DFT results

| Compound | Space group | Case | Functional | Calculated direct gap Eg,dir [eV] | lab value |
|---|---|---|---|---|---|
| monoclinic GeSiN2O | Cm, No. 8 | (010) slab, 7.5 Å thick | HSE03 | 2.608 | - |
| orthorhombic LiGaS2 | Pmn2_1, No. 31 | (100) slab, 13.3 Å thick | DFT-PBEsol | 2.350 | bulk LiGaS2 (orthorhombic Pna21): band gap = 4.15 eV (single crystal, optical absorption) |
| trigonal GaAlNP | P3m1, No. 156 | (11-20) slab, 7.0 Å thick | DFT (LDA) | 1.022 | - |
| rhombohedral Ga2O3 | R-3, No. 148 | (11-20) slab, 7.6 Å thick | RPBE | 2.205 | bulk Ga2O3 (β, C2/m): smallest direct gap = 4.9 eV (ARPES) |